Simulation summary

ordered Hf$_{0.75}$Zr$_{0.25}$Co$_{2}$ (R3m, #160) by r2SCAN -> E$_{form}$ -0.26 eV per atom
CdAl$_{2}$I$_{8}$ (C2/m, #12) by r²SCAN+rVV10 -> E$_{form}$ -0.73 eV per atom
SrZnOSe (Cmc21) by r2SCAN -> E$_{form}$ -1.99 eV per atom
Ti2BiSb3 (Fmm2) by r2SCAN -> E$_{form}$ -0.34 eV per atom
Ni$_{3}$AuGe$_{6}$ (R$\bar{3}$m, #166) by r2SCAN -> E$_{form}$ -0.12 eV per atom
PdAgAu$_{6}$ (P4/mmm, #123) by r2SCAN -> E$_{form}$ -0.08 eV per atom
TlS$_{3}$Cl (P$\bar{1}$, #2) by r²SCAN+rVV10 -> E$_{form}$ -0.43 eV per atom
FeAs$_{2}$O$_{7}$ (C2, #5) by r²SCAN+U -> E$_{form}$ -1.27 eV per atom
YZn (Cmcm) by r2SCAN -> E$_{form}$ -0.35 eV per atom; vs experimental value: YZn (Pm-3m): formation enthalpy -89.7 kJ/mol (give or take 0.023, extrapolated from higher temperatures, at 298 K, from the vapour pressure of zinc)
Cr$_{3}$Te$_{2}$S$_{2}$ (C2/m, #12) by r2SCAN -> E$_{form}$ -0.73 eV per atom
BaAgP (Cmcm, #63) by r²SCAN+rVV10 -> E$_{form}$ -0.80 eV per atom
Sc4Ni2RhCu (R-3m) by r2SCAN -> E$_{form}$ -0.56 eV per atom
La$_{5}$Zn$_{2}$Ga (I4/mcm, #140) by r2SCAN -> E$_{form}$ -0.33 eV per atom
La5PdSn2 (Pbam) by r2SCAN -> E$_{form}$ -0.77 eV per atom
Cs$_{2}$HgPu$_{3}$O$_{12}$ (C2/m, #12) by r2SCAN -> E$_{form}$ -2.21 eV per atom
MgIrF$_{6}$ (R$\bar{3}$, #148) by r2SCAN -> E$_{form}$ -2.48 eV per atom
CsRbK$_{2}$I$_{4}$ (P2/m, #10) by r²SCAN+rVV10 -> E$_{form}$ -1.71 eV per atom
CsNd$_{2}$Ag$_{3}$Te$_{5}$ (Cmcm, #63) by r²SCAN+rVV10 -> E$_{form}$ -1.07 eV per atom
Y$_{3}$Ni$_{3}$Al$_{8}$ (C2/m, #12) by r2SCAN -> E$_{form}$ -0.55 eV per atom
CsRbTl$_{2}$Cl$_{4}$ (P2/m, #10) by r²SCAN+rVV10 -> E$_{form}$ -1.72 eV per atom
Nd$_{2}$OSeF$_{2}$ (P6$_{3}$/m, #176) by r2SCAN -> E$_{form}$ -3.69 eV per atom
Rb$_{2}$CuAuBr$_{2}$Cl$_{4}$ (I4/mmm, #139) by r²SCAN+rVV10 -> E$_{form}$ -1.23 eV per atom
Co3Ni4Rh (C2/m) by r2SCAN -> E$_{form}$ 0.03 eV per atom
LaCoIn$_{5}$ (P4/mmm, #123) by r2SCAN -> E$_{form}$ -0.33 eV per atom
UCu2LiCl8 (P-1) by r²SCAN+U -> E$_{form}$ -1.47 eV per atom
AgGa2Al5 (I4/mmm) by r2SCAN -> E$_{form}$ 0.07 eV per atom
TiV5C4 (C2/m) by r2SCAN -> E$_{form}$ -0.60 eV per atom
KY(SeO$_{3}$)$_{2}$ (Pnma, #62) by r2SCAN -> E$_{form}$ -1.94 eV per atom
C16H16BrNO2 (P-1) by r²SCAN+rVV10 -> E$_{form}$ -0.10 eV per atom
InSnSb (P3m1, #156) by r²SCAN+rVV10 -> E$_{form}$ -0.02 eV per atom
La$_{2}$SnBi$_{6}$ (C2/m, #12) by r²SCAN+rVV10 -> E$_{form}$ -0.51 eV per atom
Ni$_{8}$RuS$_{8}$ (Fm$\bar{3}$m, #225) by r2SCAN -> E$_{form}$ -0.51 eV per atom